DFT results

Calculations on Fe2Co3Pt (space group Cmmm) (+1.6% biaxial strain in the (100) plane, other dimensions held) with EAM (force field) yield an E_strain of 8.943 meV per atom and a ⟨σ_∥⟩ (tension positive) of 7.497 GPa.

Calculations on Cu1 Mg1 O2 (space group I4₁/amd, No. 141) with PBEsol yield an atomic volume of 9 Å3/atom.

Experimentally, GaAs (P63mc) has a highest zone-centre phonon of 267 cm⁻¹ (nanostructure, Raman scattering at room temperature). With GFN1-xTB (tight binding), we obtain for wurtzite gallium arsenide (space group P6₃mc, No. 186) (-2.4% strain along the [1-100] axis, no transverse cell relaxation) (remark: without LO-TO splitting) a highest-frequency Γ mode without LO–TO splitting of 230 cm-1.

With r²SCAN, we obtain for ordered Sc₀.₅Al₀.₅N (space group R-3m, No. 166) (under uniaxial strain of +3% in the [11-20] direction) (remark: doubtful) an effective mass of electrons of 0.40 m0.

Calculations on Al2 Ni1 Ti1 (space group Pmn2₁, No. 31) with PBEsol yield a density of electronic states g(E) within roughly 0.2 eV on either side of the Fermi level of 0.724 states/eV per atom.

Calculations on colquiriite-type LiCaVF₆ with PBE yield a net magnetization of 0.2 μ_B/atom.

With rev-vdW-DF2, we obtain for 2H-chromium diselenide (+2% biaxial strain parallel to (0001)) a softest optical mode frequency at q = 0 (negative if unstable) of 21.53 cm-1.

With HSE06@PBE, we obtain for a sheet of CdPb5O6 an E_vac − E_CBM of 2.1 eV.

With MACE-MPA-0 (machine-learned potential), we obtain for Al1 Ca1 La1 O4 (space group I4mm, No. 107) (remark: without LO-TO splitting) a highest-frequency Γ mode without LO–TO splitting of 679 cm-1.

With GFN1-xTB (tight binding), we obtain for ordered Zr₀.₂Ti₀.₈N (space group I4/m, No. 87) (under uniaxial strain of -3% in the [100] direction) an atomic volume of 9 Å3/atom.

Calculations on Ga2B2N3As (space group Pmm2) with rVV10 yield an atomic volume of 15 Å3/atom.

As measured, HgSe (F-43m) has a band gap of 0.0 eV (zero-gap material). With PBE, we obtain for mercury selenide (space group P3₂21, No. 154) a computed bandgap energy of 1.2 eV.

With PBE, we obtain for C2 Ge1 Mn6 Zn1 (space group P4/mmm, No. 123) a density of electronic states g(E) within roughly 0.2 eV on either side of the Fermi level of 0.721 states/eV per atom, a spin polarisation near the Fermi level of -37.55 % and a maximum local spin moment of 1.677 μ_B.

Calculations on Co2 F1 N1 (space group P-4m2, No. 115) (pressure: 5 GPa) with PBEsol yield an atomic volume of 10 Å3/atom.

Calculations on Ag1 Co1 Mn1 Sn1 (space group F-43m, No. 216) (under uniaxial strain of -1.6% in the [111] direction) with WC yield a density of electronic states g(E) within roughly 0.2 eV on either side of the Fermi level of 0.793 states/eV per atom, a Fermi velocity averaged over the Fermi surface of 3.716 10⁵ m/s, a spin polarisation near the Fermi level of -37.02 % and a maximum local spin moment of 3.385 μ_B.

With GLLB-SC, we obtain for GaAl2P3 (space group P3m1) an effective mass of electrons of 0.36 m0.

With PET-MAD-S 1.6 (machine-learned potential), we obtain for Al3 C3 Sc1 (space group P6₃/mmc, No. 194) a heat of formation of -0.5 eV atom⁻¹.

With SevenNet-0 (machine-learned potential), we obtain for PbLaAlO4 (space group I4mm) an elastic stiffness coefficient c11 of 207.3 GPa, an elastic stiffness coefficient c12 of 86.52 GPa, an elastic stiffness coefficient c13 of 96.29 GPa, an elastic stiffness coefficient c33 of 153.0 GPa and an elastic stiffness coefficient c44 of -23.68 GPa.

Calculations on titanium nitride with r²SCAN (remark: without LO-TO splitting) yield a highest-frequency Γ mode without LO–TO splitting of 523 cm-1.

Measurements on PbSe (halite, Fm-3m) find a hole mass of 0.34 m_e. With r²SCAN, we obtain for lead selenide (space group Cmcm, No. 63) (remark: doubtful) a hole effective mass m_h* harmonically averaged over directions of 0.193 m0.

Calculations on Cu1 K5 Sb2 (space group R-3m, No. 166) (+1.2% biaxial strain parallel to (0001)) with vdW-DF-cx yield an effective mass of electrons of 0.20 m0.

When PdGe (Pnma) is measured, the volume is 15.75 Å³/atom (diffraction). With PBEsol, we obtain for MnP-type palladium monogermanide (space group Pnma, No. 62) an atomic volume of 16 Å3/atom.

With PET-OMat-S (machine-learned potential), we obtain for Sn2TeS (space group P4/mmm) a heat of formation of -0.3 eV atom⁻¹.

Experiment gives CoSO4 (Pnma) a volume of 11.45 Å³/atom (diffraction). With PBEsol, we obtain for α-cobalt sulfate an atomic volume of 11 Å3/atom.

Calculations on ordered W₀.₅Mo₀.₅ (space group Cmmm, No. 65) with PBE+rVV10L yield a computed bandgap energy of 0.0 eV.

Calculations on ordered CsSn₀.₅Ge₀.₅I₃ (space group P4/m, No. 83) (under uniaxial strain of -2% in the [100] direction) with PBEsol yield an atomic volume of 43 Å3/atom.

With SevenNet-l3i5 (machine-learned potential), we obtain for Ni2 O5 Sr2 (space group P4/mmm, No. 123) an elastic stiffness coefficient c44 of 34.47 GPa.

In experiments on NbP (I41md), the bulk modulus is 207 GPa (synchrotron XRD in a diamond anvil cell). Calculations on niobium phosphide (space group Fm-3m, No. 225) with PBEsol yield an incompressibility of 186 GPa.

As measured, ZnTe (F-43m) has a shear modulus of 23.4 GPa, a Young's modulus of 61.1 GPa, a C11 of 72.2 GPa (cubic), a C12 of 40.7 GPa (cubic) and a C44 of 31.2 GPa (300 K). With PBE, we obtain for zinc telluride a Hill shear modulus of 22.21 GPa, a VRH Young's modulus of 56.90 GPa, an elastic stiffness coefficient c11 of 62.79 GPa, an elastic stiffness coefficient c12 of 33.53 GPa and an elastic stiffness coefficient c44 of 29.38 GPa.

With PBEsol, we obtain for ordered In₀.₂Ga₀.₈P (space group R3m, No. 160) (pressure: 1.5 GPa) a hole effective mass m_h* harmonically averaged over directions of 0.260 m0.

With r²SCAN, we obtain for L12 Pt₃Al a density of electronic states g(E) within roughly 0.2 eV on either side of the Fermi level of 0.636 states/eV per atom and a Fermi velocity averaged over the Fermi surface of 4.026 10⁵ m/s.

Calculations on Cd1 Cu2 Se4 Si1 (space group I-4, No. 82) (+2.4% biaxial strain parallel to (001)) with PBEsol yield a hole effective mass m_h* harmonically averaged over directions of 0.166 m0, an E_strain of 4.940 meV per atom and a ⟨σ_∥⟩ (tension positive) of 1.499 GPa.